Computed values

We ran PBEsol on the Al₃As₂Sb(100) surface in #44 (d_slab = 6.2 Å) and found that its electron affinity is 5.12 eV.

We ran PET-OMat-S (machine-learned potential) on a neutral In vacancy (V_In) in InAlN₂ in #31 (32-atom simulation cell, with respect to the elemental phases) and found that its defect formation energy is 5.58 eV.

When a substitutional Sn impurity at the Si site (Sn_Si) in Hf₂CSi in #44 (Sn doping level: 12.5%) is calculated with SCAN, the density of states within about 0.4 eV of the Fermi level is 0.583 states/eV per atom.

When neutral O in an interstitial position (Oᵢ) in germanium(IV) sulfide in #137 (S-rich environment, 24 atoms per supercell) is calculated with MACE-MPA-0+D3(BJ) (machine-learned potential), the defect formation energy is -0.64 eV.

We ran MACE-MPA-0 (machine-learned potential) on V4Sn3GeH4 in P-6m2 (remark: doubtful: it relaxed to a cell whose proportions differ from the given one's by over 8%) and found that its volume is 12.4 Å³/atom.

When Li substituting for Ge in a sheet of GeTiO3 (1 in 6) is calculated with HSE03 (remark: doubtful), the ionization energy is 6.01 eV.

Experimentally, MgO (Fm-3m) has a mean surface energy of 1 J/m² (298 K, in vacuum). When the h-BN-type magnesia(11-20) surface (d_slab = 7.0 Å) is calculated with MACE-MPA-0 (machine-learned potential), the surface energy is 1.10 J/m2.

We ran PBE on a neutral W vacancy (V_W) (14-fold site) in NbW₂Mo₂ in #107 (25-atom simulation cell, with respect to the elemental phases) and found that its defect formation energy is 3.43 eV.

When a neutral native F interstitial (Fᵢ) in sodium tetrafluoroaurate in #140 (24-site supercell) is calculated with r2SCAN, the largest shift of a host atom is 0.218 Å.

We ran PBE on a film with its surfaces parallel to the (0001) planes of cobalt (about 10 Å thick, with iridium in place of the outermost cobalt) and found that its work function is 5.39 eV.

When the Ta₂NbC₃(001) surface in #139 (d_slab = 13.4 Å) is calculated with PET-OMat-S (machine-learned potential), the surface energy is 1.13 J/m2.

When ZrPbO₄ in #141 is calculated with PBEsol, the calculated band gap is 0.98 eV.

As measured, bulk Sr2MgB2O6 (C2/m) has an optical gap of 7.21 eV (single crystal, UV cut-off edge in transmission). We ran PBE0@PBE on the Sr₂MgB₂O₆(100) surface in #12 (d_slab = 7.9 Å) and found that its calculated band gap is 5.53 eV.

We ran PBEsol on the (100) surface of HfTiO4 in C2/m (5.0 Å film) and found that its ionization energy is 5.98 eV.

When PZT 50/50 in #99 is calculated with PBE, the lattice constant a is 5.663 Å and the lattice constant c is 4.462 Å.

When the tetragonal lanthanum niobate(001) surface (d_slab = 5.9 Å) is calculated with PBE, the surface energy is 0.60 J/m2.

We ran PBE on the Hf₂Nb₃(010) surface in #69 (d_slab = 4.9 Å) and found that its work function is 4.34 eV.

When a film with its surfaces parallel to the (001) planes of Pt₂GeSi (approximately 7 Å thick, indexed in the ordered unit cell, with V on the outermost Ge sites) is calculated with AM05, the work function is 4.35 eV.

When a freestanding sheet of MoSTe in #160 (N = 3 layers) is calculated with PBE+D3(BJ) (remark: doubtful), the work function is 3.37 eV.

We ran PBEsol on a neutral S vacancy (V_S) in Hg₄SeS₃ in #215 (32-site supercell) and found that its mean outward shift of the defect site's first shell of neighbours is -0.077 Å and its largest shift of a host atom is 0.782 Å.

As measured, MgSe (NaCl type (B1), Fm-3m) has a formation enthalpy of -272 kJ/mol (298 K). We ran PBEsol on B4 magnesium selenide and found that its energy of formation is -1.22 eV/atom.

We ran PBE+U on MgZnRh₄O₈ in #216 and found that its hole mass (harmonic mean over directions) is 2.477 m_e.

When ScInGe₂O₇ in #5 is calculated with PBE, the mean electron mass is 0.37 m_e.

When Fe substituting for W in WMoS2Se2 in P3m1 (1 in 4) is calculated with HSE06, the net spin moment of the cell is 2 μB and the largest spin moment on one atom is 3.006 μB.

When the AgBiAsI(11-20) surface in #160 (d_slab = 10.4 Å) is calculated with HSE06+D3(BJ) (remark: doubtful: the cells may differ in a second way, such as a distortion that only some of them made, so their differences needn't come from the stated change), the calculated band gap is 1.29 eV.

When MnPtGa in #194 is calculated with r2SCAN, the density of states within about 0.4 eV of the Fermi level is 0.317 states/eV per atom, the spin polarisation near the Fermi level is -6.30 % and the largest spin moment on one atom is 3.997 μB.

When LiSrAl₃P₄ in #215 is calculated with PBE+D3, the volume is 22.4 Å³/atom.

We ran PBE on Ni2AlIn5 in P2/m and found that its volume is 20.6 Å³/atom.

When In₂GaSb₃ in #119 is calculated with PBEsol+D3(BJ) (remark: doubtful: it includes the strain energy of another functional's geometry), the energy of formation is 0.00 eV/atom.

We ran PBEsol on Mg₆N₂PSb in #123 and found that its lattice constant a is 4.246 Å and its lattice constant c is 8.498 Å.

We ran LDA on the (11-20) surface of TiP in P63/mmc (3.5 Å film) and found that its density of states within about 0.2 eV of the Fermi level is 0.576 states/eV per atom.

When the (11-20) surface of CdSnTe3 in R3m (4.4 Å film) is calculated with PBE, the electron affinity is 3.95 eV.